Simulation summary

Compound & Space group & Case & Theory & Remark & Theoretical energy gap [eV] & lab value \\
\hline
orthorhombic GeC & Imm2 & - & HSE03 & - & 0.62 & - \\
cubic W₅Ti₃ & Im3̄m & - & vdW-DF2 & - & 0.00 & - \\
orthorhombic IrRu₃ & Pmm2 & in the unit cell of Ru₃Ni & BLYP & - & 0.00 & - \\
tetragonal Zn₂Ca₃Na & P4mm & in the unit cell of SrCa₃Zn₂ & PBEsol & - & 0.00 & - \\
tetragonal Ga₄NP₂As & I4̄2m & shear strain of +1.8% between the [110] and [001] directions & r2SCAN & - & 1.08 & - \\
monoclinic RuRb₄O₄ & C2/m & shear strain of +3.38% between the [100] and [010] directions & vdW-DF-cx & - & 0.28 & - \\
trigonal Ba₂SeH₂ & P3̄m1 & under an applied pressure of 8 GPa & HSE06 & - & 2.80 & - \\
monoclinic ZnMg₂I₆ & C2/m & - & HSE06+D3 & - & 3.37 & - \\
WSi5C6 & P3m1 & - & MS-PBEl & - & 0.00 & - \\
rhombohedral Al₂HgSe₂ & R3̄m & in the unit cell of HgGa₂Se₂ & PBEsol & doubtful: it relaxed to a cell whose proportions differ from the given one's by over 8% & 0.81 & - \\
rhombohedral GeSi₁₃ & R3m & - & GFN1-xTB (tight binding) & - & 0.38 & - \\
monoclinic Mg₄SSeTe₂ & Cm & - & HSEsol & - & 2.41 & - \\
orthorhombic Ga₃InP₄ & Amm2 & - & r²SCAN0 & - & 2.92 & - \\
Ru2Al3 & I4/mmm & +2% uniaxial strain along [100], other dimensions held & LDA & - & 0.00 & - \\
BaMgN12 & F222 & - & r²SCAN-L & - & 3.29 & - \\
monoclinic Ga₂NiS₄ & C2/m & -4.5% uniaxial deformation along [010] & rVV10+SOC & - & 0.00 & unstrained Ga2NiS4 (trigonal layered, P-3m1): optical gap = 1.5 eV (single crystal, reflectance with Kramers-Kronig analysis) \\